Within HSE06, Cs2KNa3F6 in C2, no. 5 is found to have a calculated Eg of 7.5 eV.

Within r²SCAN, Ta3Mo in Cmmm is found to have a calculated Eg of 0.0 eV.

In2NP in P3m1, no. 156 (P = 1 GPa) was studied in HSE06, where its calculated Eg equals 0.0 eV.

Within HISS+SOC, Ga3AsSb2 in P3m1, no. 156 (P = 8 GPa) is found to have a calculated Eg of 0.4 eV.

Sr4Te3 in R-3m, no. 166 (uniaxial ε_[11-20] = +2%, ε⊥ = 0) was studied in HSE06, where its calculated Eg equals 0.0 eV.

TaWNb2C4 in Pmm2 was studied in r²SCAN, where its calculated Eg equals 0.0 eV.

NbRh2Hg in I4/mmm (-1% biaxial strain in the (001) plane) was studied in PBEsol, where its calculated Eg equals 0.0 eV.

Within PBEsol, FeNi4 in Immm, no. 71 (biaxial ε∥ = +1.5%, (100) plane) is found to have a calculated Eg of 0.0 eV.

Within evGW0@r2SCAN, ScCuO2 in P-42_1m, no. 113 is found to have a calculated Eg of 2.0 eV. When ScCuO2 (phase not stated) is measured, the optical gap is 3.3 eV.

InAlSb2 in R3m (+1.6% uniaxial strain along [11-20], other dimensions held) was studied in mBJ, where its calculated Eg equals 0.8 eV.

thortveitite-type In2Si2O7 was studied in TPSSh, where its calculated Eg equals 4.1 eV.

Li3Hg2In3Te8 in P-4, no. 81 was studied in r²SCAN, where its calculated Eg equals 1.2 eV.

Within r²SCAN, SrMgSb in I4/mmm, no. 139 (P = 2 GPa) is found to have a calculated Eg of 0.0 eV.

ScInAl2N4 in C2/m, no. 12 (P = 6 GPa) was studied in optB88-vdW, where its calculated Eg equals 2.0 eV.

Within HSE06, rock salt CdO (biaxial ε∥ = -1.2%, (001) plane) is found to have a calculated Eg of 0.9 eV. In experiments on unstrained CdO (Fm-3m), the optical gap is 2.5 eV.

Within HSE06, ZrPd2Zn3 in P4mm, no. 99 (constrained to the TiPd2Zn3 lattice) is found to have a calculated Eg of 0.0 eV.

MgZnGeS4 in I-4, no. 82 was studied in HSE06, where its calculated Eg equals 3.5 eV.

PtTiNb2S8 in P3m1 (+2.4% biaxial strain in the (0001) plane, other dimensions held) was studied in HSE06+D3(BJ), where its calculated Eg equals 0.0 eV.

delafossite AgAlO2 in R-3m, no. 166 (biaxial ε∥ = +0.75%, (10-10) plane) was studied in HSE06, where its calculated Eg equals 2.7 eV. Experiment gives unstrained AgAlO2 (3-layer polytype, R-3m) a band gap of 3.2 eV (powder, diffuse reflectance).

Within PBEsol, RbNbS2 in P-6m2 is found to have a calculated Eg of 0.8 eV.

Within r²SCAN, CdHgTe2 in R3m is found to have a calculated Eg of 0.2 eV.

Zr4RhCu in Cmmm (on the lattice of Ti4RhCu) was studied in WC, where its calculated Eg equals 0.0 eV.

CaAu2GaGe in I4mm was studied in HSE06, where its calculated Eg equals 0.0 eV.

Ca2In in I4/mmm, no. 139 was studied in HSE06, where its calculated Eg equals 0.0 eV.

Within HSE06+D3(BJ), InSbSSe2 in P3m1, no. 156 (applied [11-20]–[1-100] shear of +3%) is found to have a calculated Eg of 0.7 eV.

Within HSE06, Cu2Ge3O8 in C2/m (remark: not the ground state) is found to have a calculated Eg of 3.5 eV.

Within SCAN, GaAsO3 in R3m, no. 160 is found to have a calculated Eg of 3.3 eV.

Nb2Ru in I4/mmm, no. 139 was studied in MS2, where its calculated Eg equals 0.0 eV.

Within r2SCAN+D3(BJ), SnS2 in R-3m (+3% uniaxial strain along [1-100]) is found to have a calculated Eg of 1.5 eV. As measured, unstrained SnS2 (berndtite, P-3m1) has a band gap of 2.1 eV.

Within HSE06, CsAlC2S6 in R-3, no. 148 is found to have a calculated Eg of 1.8 eV.

Within r2SCAN0, Cd2Hg2ZnSe5 in R3m (+2.4% biaxial strain in the (10-10) plane, other dimensions held) (remark: doubtful: the step to a band edge, which was taken from another method's bands, may not hold here) is found to have a calculated Eg of 1.3 eV.

SnGeS4 in I-4, no. 82 (biaxial ε∥ = +4.5%, (100) plane) was studied in HSE06, where its calculated Eg equals 3.2 eV.